Computed values

According to HSE06, HfSiC2 (P63mc) has a calculated lowest direct band-gap energy E_dir of 1.744 eV. At the r²SCAN level, Mg6ZnO7 (R-3m) (ε_[11-20] = +1%, uniaxial) shows a calculated lowest direct band-gap energy E_dir of 4.254 eV. At the mBJ level, ScInGa2O6 (R3) shows a calculated lowest direct band-gap energy E_dir of 4.946 eV. At the PBE level, LuGa2AlO6 (R3) shows a calculated lowest direct band-gap energy E_dir of 3.464 eV. According to PBE, MgZnSe2 (Pmc21) has a calculated lowest direct band-gap energy E_dir of 1.791 eV. According to PBE, Pb4CdSe3Te2 (Cm) has a calculated lowest direct band-gap energy E_dir of 0.687 eV. At the LDA level, SrPbTi2O6 (Pmm2) (+1.5% shear strain between [001] and [100]) shows a calculated lowest direct band-gap energy E_dir of 2.182 eV. At the HSE06 level, zirconium disulfide (ZrS2) (P4_2/nmc) shows a calculated lowest direct band-gap energy E_dir of 1.737 eV. At the HSE06@PBE level, KO3Br (R3m) (-3% equibiaxial strain in (0001), other strain components zero) shows a calculated lowest direct band-gap energy E_dir of 5.046 eV. According to r²SCAN, Li2PbGeTe4 (I-4) has a calculated lowest direct band-gap energy E_dir of 0.797 eV. According to HSE03, Ba2TiSnO6 (P4/mmm) (P = 8 GPa) has a calculated lowest direct band-gap energy E_dir of 4.275 eV. According to PBEsol, CdZn4S5 (R3m) has a calculated lowest direct band-gap energy E_dir of 1.544 eV. In experiments on CdZn4S5 (alloy, F-43m), the band gap is 3.25 eV (film, 190 nm, optical absorption). According to r2SCAN+D4, CuInBr4 (P2/m) has a calculated lowest direct band-gap energy E_dir of 0.682 eV. At the vdW-DF-cx level, TaVO5 (I4mm) shows a calculated lowest direct band-gap energy E_dir of 0.155 eV. According to r²SCAN, InGa5P5Sb (P3m1) (remark: doubtful: the gap is so narrow that the bands may be crossed or inverted) has a calculated lowest direct band-gap energy E_dir of 0.097 eV. At the MS2 level, w-BN (P63mc) (at 2 GPa) shows a calculated lowest direct band-gap energy E_dir of 9.086 eV. In experiments on BN (hexagonal (h-BN), P63/mmc), the smallest direct gap is 6.4 eV (film, 300 K, photocurrent spectroscopy). According to HSE06@PBE, GaAlN2 (Cm) (+2.4% equibiaxial strain in (001), other strain components zero) has a calculated lowest direct band-gap energy E_dir of 3.616 eV. At the PBEsol level, PbTiO2S (Pmm2) (P = 6 GPa) shows a calculated lowest direct band-gap energy E_dir of 0.219 eV. At the GW (G₀W₀@LDA) level, YScAlN3 (P3m1) (constrained to the YScGaN3 lattice) shows a calculated lowest direct band-gap energy E_dir of 2.568 eV. At the HSE06@PBE level, cesium hexafluoroniobate (CsNbF6) (R-3) (ε_[0001] = -0.5%, uniaxial) shows a calculated lowest direct band-gap energy E_dir of 8.316 eV. At the HSE06@PBE level, ZrO2 (Pca21) (-2% biaxial strain in the (001) plane) shows a calculated lowest direct band-gap energy E_dir of 5.899 eV. When unstrained ZrO2 (monoclinic, P21/c) is measured, the smallest direct gap is 5.3 eV (electron energy loss spectroscopy). According to LDA, Y3In3AlGaN8 (Cm) (ε_[001] = +1.2%, uniaxial) has a calculated lowest direct band-gap energy E_dir of 1.196 eV. At the PBE level, GeSiO4 (Cmmm) (ε_biax = +1.5% in the (001) plane) shows a calculated lowest direct band-gap energy E_dir of 2.914 eV. At the PBE level, an ultrathin sheet of boron phosphide (BP) shows a calculated lowest direct band-gap energy E_dir of 0.919 eV. According to GLLB-SC, Pb2SnTiO6 (R3m) (ε_biax = +2% in the (0001) plane) has a calculated lowest direct band-gap energy E_dir of 4.032 eV. At the HSE06 level, a sheet of BaSb2Te4 shows a calculated lowest direct band-gap energy E_dir of 1.719 eV. At the PBEsol level, β-quartz silica shows a calculated lowest direct band-gap energy E_dir of 5.700 eV. In the lab, SiO2 (P42/mnm) shows an optical gap of 8.75 eV (single crystal, 290 K, optical absorption threshold). At the HSE06@PBE level, Mg2Hg4S5Se (P3m1) shows a calculated lowest direct band-gap energy E_dir of 0.956 eV. At the HSE06@PBE level, SiGe (P6_3/mmc) shows a calculated lowest direct band-gap energy E_dir of 1.337 eV. According to HSE06, ScInN2 (P4/mmm) has a calculated lowest direct band-gap energy E_dir of 2.255 eV. At the GW (G₀W₀@PBEsol) level, TiHfO4 (Cmmm) (constrained to the GeHfO4 lattice) shows a calculated lowest direct band-gap energy E_dir of 3.994 eV. At the GW (G₀W₀@PBE) level, sodium niobate (NaNbO3) (Amm2) (ε_[010] = -3%, uniaxial) shows a calculated lowest direct band-gap energy E_dir of 4.279 eV. Experimentally, unstrained NaNbO3 (Pbcm) has a smallest direct gap of 4.45 eV (295 K, spectroscopic ellipsometry).